Simulation summary

When Mg2Y6Ga3Si (space group I4mm) (-2.4% biaxial strain in the (001) plane, other dimensions held) is calculated with r2SCAN meta-GGA (remark: without LO-TO splitting), the highest optical phonon frequency at Γ is 255 cm⁻¹. When BaMgAu2Sn (space group I-4m2) is calculated with SevenNet-0 (machine-learned potential), the formation enthalpy is -0.7 eV/atom. When ScYInGa (space group P4mm) is calculated with DFT (PBEsol), the formation enthalpy is -0.6 eV/atom. When Hf2VAu (space group P4/mmm) is calculated with HSE06 hybrid DFT, the Fermi-surface average of v_F is 4.421 10⁵ m/s. When SnMgSe2 (space group P63mc) is calculated with r2SCAN+rVV10, the minimum optical phonon frequency ω_min at the Γ point (imaginary modes negative) is 22.38 cm⁻¹. We ran HSE06 hybrid DFT on alpha-PbO2-type tin(IV) oxide (space group Pbcn) (applied [010]–[100] shear of +5.4%) and found that its calculated minimum direct band gap is 3.147 eV. In the lab, SnO2 (Pbcn) shows a band gap of 3.74 eV (film, optical transmission). We ran HSE06 hybrid DFT on Zr2GaSb3 (space group P-4m2) and found that its B_0 is 100 GPa. We ran r2SCAN+SOC on Sn5Si2C (space group P3m1) (at 2 GPa) and found that its electronic density of states near the Fermi level (within about 0.2 eV) is 0.179 states/eV per atom. We ran DFT-LDA on SrSeO4 (space group I41/a) (-0.75% biaxial strain in the (001) plane) and found that its calculated band gap E_g is 3.7 eV. When CdCoS2 (space group P-4m2) is calculated with rVV10 (remark: not the ground state; without LO-TO splitting), the highest optical phonon frequency at Γ is 285 cm⁻¹. When Si2TeS3 (space group Cm) is calculated with r2SCAN+D4, the volume is 28 Å^3/atom. When TaW3 (space group P2/m) is calculated with DFT (PBEsol), the volume is 16 Å^3/atom. We ran DFT-LDA on V2RhC (space group R-3m) (remark: doubtful: it includes the strain energy of another functional's geometry) and found that its formation enthalpy is -0.5 eV/atom. We ran HSE06 hybrid DFT on In3AlAs3Sb (space group R3m) and found that its formation enthalpy is -0.3 eV/atom. We ran r2SCAN meta-GGA on BeZn5O6 (space group P31m) and found that its mass per unit volume is 5.532 g/cm^3, its average nearest-neighbor distance ⟨d_NN⟩ is 1.834 Å, its unit-cell parameter a is 5.434 Å, its c-axis lattice parameter is 5.070 Å, its mean bond length at the Be site for 4-fold coordination is 1.675 Å and its mean bond length at the Zn site for 4-fold coordination is 1.971 Å. We ran r2SCAN meta-GGA on CuYSn (space group P6_3mc) (remark: without LO-TO splitting) and found that its highest optical phonon frequency at Γ is 195 cm⁻¹.